Q: What does our DFT code (PBE-D4) give for ATO-type SiO2 containing 0 bridging CF2 groups?
A: The stiffness under even strain is 20.8 GPa, the static permittivity is 3.66 and the binding of H2O is 28.9 kJ/mol.

Task: estimate the DFT-LDA result for lithium sulphate [I-42d, tetragonal].
Answer: volume 10 Å³ per atom
When Li2SO4 (P21/c) is measured, the volume is 11.70 Å³/atom (diffraction).

Task: estimate the r²SCAN result for a (110)-oriented BaCCu surface [C2/m, monoclinic] (remark: perhaps lowered by a distortion).
Answer: surface energy 0.6 J/m²

Q: What does r²SCAN give for Si: the Si(001) surface with 1 As, 2 Cl and 2 H added, structure b7cac4?
A: The energy from the start is -5.17 eV.

Q: What does VASP (PBEsol) with Borisov's relation give for Cu(0.18% Nb) alloy with 200 nm grains separated by Σ5(100) twist boundaries?
A: The activation energy of the metal in the covered boundary is 1.13 eV, the solute left in the grains is 0.144 at%, the segregation energy is -0.708 eV and the log10 of the lifetime in hours is 4.93.

Q: What does our DFT code (PBE) give for TiN on nitride planes Al·Al·Al·Al·Al·Al·Al·Al·Al·Al·Al·Al·Al on GaN at +0% strain, In in channel plane 3 (remark: planes in order from the GaN)?
A: The sheet density is 29.2 10¹²/cm², the mean barrier height is 1.77 eV, the least buckling of a nitride plane is 0.57 Å, the depth of the electron gas is 5.78 Å and the subband splitting is 0.969 eV.

Q: What does HSE give for AlLi3S3 [C2/c, monoclinic]?
A: The calculated band gap is 5.2 eV.

Task: estimate the r²SCAN result for BeLiP [P4/nmm, tetragonal].
Answer: density 1.99 g/cm³, energy above competing phases -127 meV/atom and cohesive energy 3.59 eV/atom
As measured, BeLiP (P4/nmm) has a density of 1.98 g/cm³ (anti-PbFCl type).